Calculated properties

MACE-MPA-0+D3(BJ) (machine-learned potential) run on monoclinic ordered Na0.75Li1.25S [Pm] finished: bulk modulus B = 35 GPa
HSE06 run on V4Si3Ge [R3] finished: volume = 13.2 Å³/atom
PBEsol run on MgCuZn2 [Cmmm] (remark: doubtful: it relaxed to a cell whose proportions differ from the given one's by over 8%) finished: formation energy from the elements = -0.04 eV atom⁻¹
PBEsol run on BeAl2Se4 [I-4] finished: elastic stiffness c44 = 40.49 GPa, highest Γ-point phonon frequency of the simulation cell = 505.8 1/cm, ν_H = 0.240, polycrystalline longitudinal sound velocity = 4.687 km s⁻¹, transverse acoustic velocity v_T in polycrystalline form = 2.741 km s⁻¹, Debye temperature from elastic constants = 323.8 K
GFN1-xTB (tight binding) run on Cu2ZnCl4 [P-42m] finished: lowest q = 0 optical phonon frequency ν_opt (minus sign if imaginary) = 64.87 1/cm
rVV10 run on trigonal Zr3S3Se2Te [P3m1], -1.6% (0001) biaxial strain finished: volume = 24.7 Å³/atom
PBEsol run on CaZr2SeO8 [Cmmm] finished: lowest q = 0 optical phonon frequency ν_opt (minus sign if imaginary) = 88.76 1/cm, average high-frequency dielectric constant = 4.801, orientationally averaged refractive index in the long-wavelength limit = 2.191
HSE06 run on monoclinic manganese tetrathiomolybdate (MnMoS4) [P2/m] finished: magnetization M = 0.81 μB/atom
r2SCAN run on orthorhombic ordered In0.25Ga0.75N [Pmm2], at p = 4 GPa finished: calculated bandgap = 1.34 eV; vs experiment: In0.25Ga0.75N (alloy, wurtzite, P63mc): band gap = 2.71 eV (film, spectroscopic ellipsometry)
r²SCAN+rVV10 run on trigonal VSnTaS6 [P3m1] finished: magnetization M = 0.12 μB/atom
MACE-MPA-0 (machine-learned potential) run on orthorhombic SrTi2N3 [Immm] finished: lowest q = 0 optical phonon frequency ν_opt (minus sign if imaginary) = 99.57 1/cm
WC run on monoclinic AgAl2O3I [Cm] (remark: doubtful: it includes the strain energy of another functional's geometry) finished: formation energy from the elements = -1.86 eV atom⁻¹
r2SCAN run on tetragonal PtRh3 [P4/mmm], at the lattice parameters of PtAu3 finished: product of resistivity and electron mean free path in the ab plane = 4.443 10⁻¹⁶ Ω m², bulk resistivity × MFP, c direction = 5.964 10⁻¹⁶ Ω m²
PBEsol run on ferroelectric orthorhombic hafnia finished: lowest q = 0 optical phonon frequency ν_opt (minus sign if imaginary) = 123.2 1/cm, mean phonon thermal conductivity κ_ph at a temperature of 300 K = 12.05 W m⁻¹ K⁻¹, directionally averaged lattice thermal conductivity at 300 K without isotope scattering = 12.09 W m⁻¹ K⁻¹; vs experiment: HfO2 (monoclinic, P21/c): thermal conductivity = 1.14 W/(m K)
HSE06 run on orthorhombic TiRh5 [Cmmm], -1% [001] uniaxial strain finished: electronic DOS in a window of about ±0.2 eV centered on the Fermi energy = 0.662 states/eV per atom, strain-induced change in total energy = 1.288 meV/atom, uniaxial normal stress (compression negative) = -2.909 GPa
r2SCAN run on tetragonal ZrTiMnPd [P4mm] finished: unit cell dimension a = 3.100 Å, c = 6.545 Å, ρ = 7.932 g/cm^3, ⟨d_NN⟩ = 2.654 Å, average nearest-neighbor distance around Mn (CN = 4) = 2.582 Å
MACE-MPA-0 (machine-learned potential) run on rhombohedral Cr3N2 [R-3m], -1.6% [1-100] uniaxial strain finished: volume = 8.8 Å³/atom
MACE-MPA-0 (machine-learned potential) run on orthorhombic Ba2CaS3 [Immm] (remark: without LO-TO splitting) finished: ω_max(Γ) = 213 1/cm
LDA run on tetragonal WMo2Cr [P4/mmm] finished: lowest q = 0 optical phonon frequency ν_opt (minus sign if imaginary) = 148.0 1/cm
PBEsol+D3(BJ) run on orthorhombic silicon disulfide, -3% [100] uniaxial strain (remark: doubtful: it relaxed to a cell whose proportions differ from the given one's by over 8%; without LO-TO splitting) finished: ω_max(Γ) = 618 1/cm; vs experiment: unstrained SiS2 (bulk chain structure of edge-sharing tetrahedra, Ibam): highest zone-centre phonon = 630 cm⁻¹ (Raman)
r2SCAN run on CoNi4 [Immm] finished: ρ = 9.247 g/cm^3, ⟨d_NN⟩ = 2.442 Å, unit cell dimension a = 2.446 Å, length of lattice vector b = 3.522 Å, c = 12.25 Å, average of the 12 shortest interatomic distances from the Co site = 2.460 Å
PBEsol run on LaAgSb [P63/mmc] finished: bulk resistivity × MFP, c direction = 12.29 10⁻¹⁶ Ω m²
HSEsol run on Sc6Al2CO [Fm-3m] (remark: without LO-TO splitting) finished: ω_max(Γ) = 586 1/cm
PET-OMat-S (machine-learned potential) run on orthorhombic Ir2RhPt [Pmm2] finished: formation energy from the elements = 0.00 eV atom⁻¹
LDA run on tetragonal IST (In3SbTe2) [I4/mmm] (remark: doubtful: it includes the strain energy of another functional's geometry) finished: formation energy from the elements = -0.22 eV atom⁻¹
LDA run on cubic aluminium tantalate (AlTaO4) [F-43m], at the lattice parameters of AlVO4 finished: calculated bandgap = 4.94 eV
PBEsol run on hexagonal Mg3PdAl3Ge2 [P-62m] finished: lowest q = 0 optical phonon frequency ν_opt (minus sign if imaginary) = 112.4 1/cm, ρ_ph(300 K) in the ab plane = 15.78 μΩ-cm, c-axis electron-phonon resistivity at 300 K = 9.707 μΩ-cm, λ_e-ph = 0.231, electronic MFP λ_e (T = 300 K) = 18.04 nm
LDA run on orthorhombic Ta5Ge [Cmmm], at the lattice parameters of Ta5Sn finished: electronic DOS in a window of about ±0.2 eV centered on the Fermi energy = 0.789 states/eV per atom
MACE-MPA-0 (machine-learned potential) run on orthorhombic TaVIn [Imma] finished: bulk modulus B = 149 GPa
LDA+U run on Na2Hf2O5 [C2/m] finished: calculated min. direct gap = 3.532 eV
MEAM (force field) run on D022 VNi3, -1.5% (001) biaxial strain (remark: without LO-TO splitting) finished: ω_max(Γ) = 434 1/cm
r2SCAN run on cubic La6LuScO2 [Fm-3m] finished: volume = 27.2 Å³/atom